Computed values

crystal; symmetry; case; method; remark; result; measured
tetragonal ordered SrHf₀.₅Ti₀.₅O₃; P4mm; +1.5% biaxial strain parallel to (001); DFT (PBEsol); -; "strain energy 6.012 meV/atom; average in-plane stress (tensile positive) 5.071 GPa"; -
AlSb; F-43m; -; DFT (PBE); -; "Poisson's ratio ν_H in the Hill approximation 0.257; empirically estimated Vickers hardness 4.341 GPa; longitudinal wave speed c_L in a polycrystal 4.638 km/s; shear sound speed (polycrystalline) 2.654 km/s; Debye temperature from elastic constants 281.7 K"; Poisson's ratio = 0.268 (isotropic average of measured elastic constants), Knoop hardness = 4 GPa, longitudinal speed of sound = 4.85 km/s (298 K), transverse speed of sound = 2.84 km/s, Debye temperature = 292 K (zincblende, 300 K)
CsBa2PI2; P-6m2; -; B3LYP; -; calculated band gap E_g 2.16 eV; -
orthorhombic Mg₂ZnO₃; Immm; biaxially strained by +2% in the (010) plane, cell otherwise fixed; rigid-ion Morse (force field); -; "strain energy 8.879 meV/atom; average in-plane stress (tensile positive) 7.111 GPa"; -
Cu; -; -; DFT (PBEsol); -; volume 11.4 Å^3/atom; volume = 11.81 Å³/atom (diffraction)
beta-MnO₂; -; -2.4% biaxial strain parallel to (001); DFT (PBEsol); -; "unit-cell edge length a 4.266 Å; unit cell dimension c 2.881 Å; ρ 5.508 g/cc; mean nearest-neighbour distance 1.838 Å; minimum distance from O to its nearest neighbors 1.838 Å; d_max from O to its first coordination shell 1.861 Å"; "unstrained MnO2 (pyrolusite, P42/mnm): a = 4.388, c = 2.865 Å (298 K, X-ray diffraction); unstrained MnO2 (β, P42/mnm): density = 5.03 g/cm³"
CdTe; -; +2% biaxial strain parallel to (111); DFT (r2SCAN); -; "strain energy 5.745 meV/atom; average in-plane stress (tensile positive) 1.387 GPa"; -
trigonal YScAlN₃; P3m1; -; DFT (LDA); without LO-TO splitting; maximum zone-center phonon frequency (no LO-TO splitting) 672 cm^-1; -
cubic Gd₃Cu₆Ga₂; Im-3m; -; PBE+U; -; highest spin moment of any atom 6.960 μ_B; -
monoclinic NiAuAg₆In₄; Cm; -1% biaxial strain parallel to (010); DFT (r2SCAN); -; volume 18.1 Å^3/atom; -
rhombohedral ordered Mg₀.₄Zn₀.₆O; R3m; external pressure of 4 GPa; vdW-DF2; -; electron band mass 0.24 m_e; -
orthorhombic ScCa₂TaO₆; Pmm2; -; MACE-MPA-0 (machine-learned potential); -; volume 13.6 Å^3/atom; -
H2O; P42nm; +2.4% uniaxial strain along [001]; GW (G0W0@PBE); -; calculated minimum direct band gap 9.021 eV; unstrained H2O (ice, P63/mmc): optical gap = 7.4 eV (ultraviolet absorption edge)
hexagonal TaPI; P-6m2; [11-20], [1-100] shear strain component = +4.5%; PBE+D3(BJ); -; "D(E) averaged from about 0.4 eV below to about 0.4 eV above E_F 0.585 states/eV per atom; strain energy 6.914 meV/atom; shearing stress (τ) 2.242 GPa"; -
trigonal Hf₃TaSe₇Te; P3m1; uniaxial strain ε = +1.5% along [0001]; rVV10; -; "D(E) averaged from about 0.4 eV below to about 0.4 eV above E_F 0.287 states/eV per atom; strain energy 0.690 meV/atom; applied uniaxial stress (σ > 0 for tension) 0.575 GPa"; -
zinc-blende GaAs; F-43m; -2% biaxial strain in the (001) plane; DFT (LDA); without LO-TO splitting; maximum zone-center phonon frequency (no LO-TO splitting) 278 cm^-1; unstrained GaAs (F-43m): highest zone-centre phonon = 267.5 cm⁻¹ (zone-centre TO phonon)
orthorhombic ordered TaAs₀.₅P₀.₅; Imm2; uniaxial strain ε = +1.5% along [100]; DFT (PBE); -; "unit-cell edge length a 3.431 Å; cell parameter along the b axis 3.401 Å; unit cell dimension c 11.56 Å; ρ 11.52 g/cc; mean nearest-neighbour distance 2.570 Å; minimum distance from As to its nearest neighbors 2.620 Å"; -
tetragonal Ba₂Hg₃As₂O₂; I4/mmm; -; DFT (r2SCAN); doubtful: it includes the strain energy of another functional's geometry; formation energy per atom -1.05 eV atom⁻¹; -
trigonal ordered MoS₁.₂₅Se₀.₇₅; P3m1; +1% biaxial strain parallel to (0001); PBE+D3(BJ); -; "directionally averaged hole effective mass (harmonic mean) 0.859 m_e; strain energy 2.874 meV/atom; average in-plane stress (tensile positive) 2.493 GPa"; -
cubic Cu₃HgC; Pm-3m; -1.2% biaxial strain parallel to (001); MACE-MPA-0 (machine-learned potential); -; volume 12.6 Å^3/atom; -
Fe4STe3; Pmm2; +2% biaxial strain in the (100) plane, other dimensions held; PET-OMat-S (machine-learned potential); -; "strain energy 1.306 meV/atom; average in-plane stress (tensile positive) 0.443 GPa"; -
GeSb₂Se₄; -; 2D sheet; SCAN; doubtful; electron affinity 5.72 eV; -
HfZrNbN3; I4mm; +1% biaxial strain in the (110) plane; MACE-MPA-0 (machine-learned potential); -; volume 11.9 Å^3/atom; -
Zr₂AlN MAX phase; -; -; DFT (PBEsol); -; "elastic tensor component C33 254.2 GPa; elastic tensor component C44 114.3 GPa"; -
trigonal CdGeNAs; P3m1; external pressure of 1 GPa; DFT (PBEsol); -; calculated band gap E_g 0.00 eV; -
rhombohedral NiMn; R-3m; -; DFT (PBE); -; "ρ 8.765 g/cc; mean nearest-neighbour distance 2.458 Å; unit-cell edge length a 2.458 Å; unit cell dimension c 12.34 Å; mean bond length between the Mn site and its 12 nearest neighbours 2.479 Å"; -
SnGe; F-43m; -; MACE-MPA-0 (machine-learned potential); -; "Hill-averaged shear modulus G_H 19.15 GPa; Hill-averaged Young's modulus 51.19 GPa; elastic tensor component C11 69.75 GPa; elastic tensor component C12 43.33 GPa; elastic tensor component C44 24.56 GPa; Poisson's ratio ν_H in the Hill approximation 0.336"; -
trigonal PbSi₅C₆; P3m1; -1.2% biaxial strain parallel to (0001); DFT (LDA); -; "strain energy 5.477 meV/atom; average in-plane stress (tensile positive) -6.741 GPa"; -
GaSbTe₃; -; 2D sheet; DFT (PBEsol); -; vacuum work function 5.06 eV; -
tetragonal ordered Hf₀.₅Ti₀.₅O₂; P4/nbm; relaxed from Pban; DFT (PBEsol); -; "ρ 7.806 g/cc; mean nearest-neighbour distance 1.915 Å; unit-cell edge length a 5.042 Å; unit cell dimension c 4.858 Å; minimum distance from Ti to any other atom 1.862 Å"; Hf0.5Ti0.5O2 (Pbcn): density = 7.21 g/cm³
GeSb₂Te₄; -; 2D sheet, biaxial strain ε_∥ = +3%; DFT (PBE); -; "mean nearest-neighbour distance 3.015 Å; thickness d from the bottommost to the topmost atom 10.84 Å; minimum distance from Te to its nearest neighbors 2.873 Å; d_max from Te to its first coordination shell 3.340 Å"; -
NiSn; Pnma; -2.25% uniaxial strain along [001]; DFT (PBEsol); -; volume 16.1 Å^3/atom; unstrained NiSn (P63/mmc): volume = 18.18 Å³/atom (diffraction)